First-principles data

TiBiFe2O6 [R3] was studied in PBE, where its magnetic moment equals 0.01 μB per atom. K2NiF4-type Sr2RuO4 was studied in PBE, where its magnetic moment equals 0.05 μB per atom. Li3YV4O12 [No. 1] was studied in PBE+U, where its magnetic moment equals 0.10 μB per atom. Within PBE+U, SrMn4O9 [Pmmn] is found to have a magnetic moment of 0.86 μB per atom. alpha-BiFeO3 (P = 2 GPa) was studied in PBE, where its magnetic moment equals 0.00 μB per atom. In the lab, BiFeO3 (perovskite) shows a saturation moment per atom of 0.01 μB (in a saturating field, 5 K, weak ferromagnetism of canted antiferromagnet, epitaxial film, SQUID magnetometry). Within r2SCAN, Ti2TaVS8 [No. 35] is found to have a magnetic moment of 0.15 μB per atom. CrSBr [No. 59] (P = 4 GPa) was studied in PBEsol, where its magnetic moment equals 1.00 μB per atom. Experimentally, CrSBr (orthorhombic layered van der Waals, Pmmn) at ambient pressure has a saturation moment per atom of 0.9167 μB (single crystal, in a saturating field, magnetization). Within PBE, Sr2TiMnO6 [No. 123] ([110], [001] shear strain component = +4.5%) (remark: not the ground state) is found to have a magnetic moment of 0.30 μB per atom. Within r2SCAN, cubic spinel CoFe2O4 is found to have a magnetic moment of 0.96 μB per atom. In experiments on it, the saturation moment per atom is 0.529 μB (spinel, 0 K). Within r2SCAN, V2TeO6 [No. 136] is found to have a magnetic moment of 0.00 μB per atom. Co3PdFe3 [R3] was studied in revPBE, where its magnetic moment equals 1.95 μB per atom. Within r2SCAN, Ba3CoSi2O8 [P-3m1] is found to have a magnetic moment of 0.00 μB per atom. Ti2NbVO8 [No. 47] (under biaxial strain of +2% in the (100) plane) was studied in PBE, where its magnetic moment equals 0.13 μB per atom. Within LDA, MnSb2Se4 [No. 12] (AFM, alternating (001) planes) is found to have a magnetic moment of 0.00 μB per atom. Within PBE, MgLa2Ni9 [R3m] is found to have a magnetic moment of 0.13 μB per atom. FeCo3 [No. 47] was studied in PBE, where its magnetic moment equals 1.80 μB per atom.